Calculated properties

Formula  Symmetry  Case  Method  Remark  Result  observed
monoclinic Mg2Cd2HgSeTe4  Cm, monoclinic  -  HSE  -  shortest Mg–neighbor distance in the first coordination shell 2.576 Å; distance from magnesium to the furthest atom in its first coordination sphere 2.810 Å  -
In3Al2P4Sb  R3m  +1.5% biaxial strain in the (0001) plane  r²SCAN  without LO-TO splitting  top zone-centre optical mode 433 1/cm  -
orthorhombic Pt2Ge3SeTe4  Imm2, orthorhombic  -  r²SCAN  -  ρ_calc 8.613 g/cm³; avg. NN distance r_NN 2.759 Å; a-axis lattice constant 4.020 Å; lattice constant b 5.667 Å; unit-cell edge length c 20.27 Å; average distance from the Pt site to its 6 nearest neighbors 2.800 Å  -
Hf2CN  Pnnm  -  HSE  -  average volume per atom 12.1 Å3/atom  -
tetragonal MgC2  P42/mnm, tetragonal  -  r2SCAN+rVV10  -  formation energy per atom 0.26 eV per atom  formation enthalpy = 21 kcal/mol (298 K)
MgHg3O4  Cmmm  -  PET-OMat-S (machine-learned potential)  without LO-TO splitting  top zone-centre optical mode 396 1/cm  -
rhombohedral SrLa2ZrO6  R3, rhombohedral  -  GGA-PBEsol  -  average volume per atom 15.7 Å3/atom  -
Al2Se2ClBr  Cm  on the lattice of Al2Te2ClBr  HSE06+D3  -  theoretical band gap 3.81 eV  -
cubic ScTiRe4  F-43m, cubic  -  HSE  -  theoretical band gap 0.00 eV  -
tetragonal LiNbO3  P4mm, tetragonal  -  GGA-PBEsol  -  theoretical band gap 1.85 eV  LiNbO3 (R3c): optical gap = 3.83 eV (optical absorption)
Cd2Zn3S2Se3  Imm2  +1.5% biaxial strain in the (001) plane, other dimensions held  r²SCAN  without LO-TO splitting  top zone-centre optical mode 289 1/cm  -
cubic Ti6Al2O  Fm-3m, cubic  -  MACE-MPA-0 (machine-learned potential)  -  G_VRH 41.49 GPa; Young's modulus (Voigt–Reuss–Hill average) 113.9 GPa; elastic tensor component C11 161.3 GPa; elastic tensor component C12 141.7 GPa; elastic tensor component C44 96.30 GPa; VRH Poisson's ratio 0.372  -